First-principles data

Calculations on Ti2O3 [Ia-3] with DFT (LDA) (remark: doubtful) yield an atomic volume of 10.2 A^3/atom. In the lab, Ti2O3 (R-3c) shows a volume of 10.53 Å³/atom (diffraction).
Calculations on MgHg₃CdSe₅ [Imm2] with PET-OMAD-S (machine-learned potential) yield an atomic volume of 28.1 A^3/atom.
Calculations on NiAs-type AlAs [P63/mmc] with OFR2 yield an atomic volume of 18.0 A^3/atom. In the lab, AlAs (F-43m) shows a volume of 22.67 Å³/atom (diffraction).
With DFT-PBEsol, we obtain for Al₅Cu₂Ni₂Rh [P4mm] an atomic volume of 12.5 A^3/atom.